Simulation summary

Formula & Space group & Functional & Volume [Å³ per atom] & lab value \\
\hline
P & C2/m & r²SCAN+rVV10 & 25.9 & P (Cmce): volume 19.03 Å³/atom (293 K, diffraction) \\
Ba3Br4Cl2 & P1 & r²SCAN+rVV10 & 31.7 & - \\
In2Bi2Se5 & P-3m1 & r²SCAN+rVV10 & 27.1 & - \\
CaNaBr3 & R-3 & DFT-r2SCAN & 31.3 & - \\
ordered SnTe0.75S0.25 & P2/c & r²SCAN+rVV10 & 30.5 & - \\
MoN & P63/mmc & DFT-r2SCAN & 10.0 & MoN (P63mc): volume 10.01 Å³/atom (diffraction) \\
AuGa2 & Fm-3m & DFT-r2SCAN & 18.9 & volume 18.57 Å³/atom (diffraction) \\
TiScO3 & R-3 & r²SCAN+U & 11.2 & - \\
PbO & P4/nmm & DFT-r2SCAN & 21.2 & volume 19.64 Å³/atom (2 K, diffraction) \\
CaGaN & P4/nmm & DFT-r2SCAN & 15.9 & volume 16.05 Å³/atom (diffraction) \\
CuAgF3 & P21/c & r²SCAN+U+rVV10 & 12.2 & - \\
V2MgO5 & Cmcm & r²SCAN+U & 12.6 & - \\
V2HfO6 & P42/mnm & r²SCAN+U & 10.7 & - \\
orthorhombic CrLaO3 & - & r²SCAN+U & 11.8 & volume 11.68 Å³/atom (11 K, diffraction) \\
CdLiNaO2 & P3m1 & DFT-r2SCAN & 12.4 & - \\
Sc4AsS3 & I4/mmm & r²SCAN+rVV10 & 18.2 & - \\
PdAg2P2O7 & C2/c & r²SCAN+rVV10 & 13.2 & volume 13.71 Å³/atom (293 K, diffraction) \\
Na6Zn(SO4)4·2H2O & P-1 & r²SCAN+rVV10 & 11.0 & - \\
sulvanite-type TaCu3Te4 & - & DFT-r2SCAN & 26.5 & - \\
ZnFe & P4/mmm & DFT-r2SCAN & 12.5 & - \\
NaAlO2 & Pna21 & DFT-r2SCAN & 12.3 & - \\
Li2CdGeSe4 & I-4 & DFT-r2SCAN & 25.0 & - \\
Sc4CaO6 & Cmcm & DFT-r2SCAN & 11.6 & - \\
Mg4NaAs3 & R-3m & DFT-r2SCAN & 23.1 & - \\